Zn3SSeTe in Imm2, +3% uniaxial strain along [010], other dimensions held by r²SCAN -> electron effective mass 0.14 m_e
ZrRhGa in P-6m2 by vdW-DF-C09 -> mean density of states in a window of roughly ±0.2 eV centred on EF 0.755 states/eV per atom, mean Fermi velocity ⟨vF⟩ 4.480 10⁵ m/s, total energy with respect to the P-62m structure 97.46 meV atom⁻¹
Co3Ni5Al4 in P3m1 by BEEF-vdW -> calculated E_gap 0.00 eV
Ti3Mo2C2N3 in R3m by PET-OMat-S (machine-learned potential) -> C44 153.9 GPa, polycrystalline Poisson's ratio ν (Hill average) 0.287, isotropic aggregate VP 8.196 km/s, transverse sound velocity vt of the polycrystalline aggregate 4.477 km/s, elastic-constant Debye temperature TD 689.8 K
rutile tin dioxide in P42/mnm by TPSS (remark: doubtful: it includes the strain energy of another functional's geometry) -> formation energy from the elements -1.71 eV per atom [experiment: formation enthalpy -138.8 kcal/mol, or -2.006 eV/atom (rutile)]
Mo5Al2C2N in R-3m, at 10 GPa by LDA -> mean density of states in a window of roughly ±0.2 eV centred on EF 0.896 states/eV per atom
BaMn2NP in Cmcm by r²SCAN (remark: not the ground state; doubtful: it relaxed to a cell whose proportions differ from the given one's by over 8%) -> mean density of states in a window of roughly ±0.2 eV centred on EF 0.561 states/eV per atom, near-EF spin polarization -41.88 %, highest spin moment of any atom 4.220 μB
SrBi2S4 in R-3m by LDA -> bulk modulus 56 GPa
Co3Rh5 in P4/mmm by GAM (remark: doubtful) -> cell volume per atom 13.5 Å3/atom
Mg4In4Ga in Cm by OFR2 -> calculated E_gap 0.00 eV
β-indium monoselenide, started as P63/mmc by DD-r2SCANH -> calculated smallest valence-to-conduction band gap at the same k-point 1.551 eV [experiment: band gap 1.34 eV (12 K, photoluminescence)]
Rb2Ni2ZnO4 in C2/c by r²SCAN -> net magnetization 0.00 μB per atom
TaAg in Pm-3m, on the lattice of TaRu by AM05 -> reflectance at 589 nm 59.60 %, real refractive index (589 nm) 2.231, k (589 nm) 3.413, real refractive index (193 nm) 2.351, k (193 nm) 2.319
ZnIn4P4Se in R3m, +2.4% biaxial strain in the (0001) plane by HSE06 -> (0001) out-of-plane strain -1.334 %
Co2Pt in P-3m1 by WC -> net magnetization 1.23 μB per atom
SnGe3Si10 in R3m by PET-MAD-S 1.6 (machine-learned potential) -> formation energy from the elements 0.05 eV per atom